First-principles data

[PBEsol] Gd2MoO2 (I4/mmm): V/N = 19.0 Å³/atom
[MACE-MPA-0 (machine-learned potential)] AlPd2Ca (Pmmn): V/N = 20.5 Å³/atom
[GFN1-xTB (tight binding)] ZrTiS2 (Pmmn), 2 + 2 superlattice (remark: doubtful: it relaxed to a cell whose proportions differ from the given one's by over 8%): V/N = 17.0 Å³/atom
[PET-MAD-S 1.6 (machine-learned potential)] IrIn4 (Fmmm): V/N = 24.2 Å³/atom
[PBEsol] ZrTaSiGe3 (Pmm2), 2 + 2 superlattice: V/N = 16.4 Å³/atom
[PET-OMat-S (machine-learned potential)] Rh2Cu3Ni3 (Pmmn), 2 + 2 superlattice: V/N = 12.1 Å³/atom
[r2SCAN] ordered Ti0.75Hf0.25 (P6_3/mmc): V/N = 18.6 Å³/atom
[r2SCAN] CoFeTa2Zr2 (P42_12), superlattice period 1 + 1: V/N = 16.7 Å³/atom
[LDA] ZrTiGe2 (Pmma): V/N = 16.8 Å³/atom
[PBEsol+D3(BJ)-ATM] diniobium carbide (P-3m1): V/N = 13.5 Å³/atom
[PET-OMAD-S (machine-learned potential)] orthorhombic copper germanium selenide: V/N = 21.1 Å³/atom; vs experimental value: Cu2GeSe3 (Cc): volume = 21.48 Å³/atom (293 K, diffraction)
[r2SCAN] FeZr3Hf3Se2 (P31m), superlattice period 2 + 2: V/N = 19.0 Å³/atom
[MACE-MPA-0 (machine-learned potential)] BaAu2AlGa (P21/m), 2 + 2 superlattice: V/N = 23.5 Å³/atom
[r2SCAN] ZnCuNiY (R3m): V/N = 16.9 Å³/atom
[r2SCAN] BiAg2Sb (Pmma), superlattice period 1 + 1: V/N = 23.8 Å³/atom
[r2SCAN] ordered Zr0.5Ti0.5Pd2 (Cmmm): V/N = 16.3 Å³/atom
[PET-OMat-S (machine-learned potential)] BaAgSb (P63/mmc): V/N = 32.5 Å³/atom; vs experimental value: volume = 30.99 Å³/atom (diffraction)
[PET-OMAD-S (machine-learned potential)] BiLi2Sr2SbTe6 (Pm), superlattice period 1 + 1: V/N = 31.5 Å³/atom
[PBEsol] PtNbSi (Pnma): V/N = 15.0 Å³/atom; vs experimental value: volume = 15.00 Å³/atom (diffraction)
[HSE06] Ti4PtRh2 (R-3m): V/N = 15.9 Å³/atom
[rev-vdW-DF2] Bi2Ga2SeS (Cm), superlattice period 1 + 1: V/N = 27.8 Å³/atom
[HSE06] PdNiCaGeSi (P4/nmm), superlattice period 1 + 1: V/N = 16.6 Å³/atom
[SevenNet-0 (machine-learned potential)] anti-CdI2-type dititanium oxide: V/N = 12.3 Å³/atom
[r2SCAN] Rb2Sn2AsBi (P3m1): V/N = 37.5 Å³/atom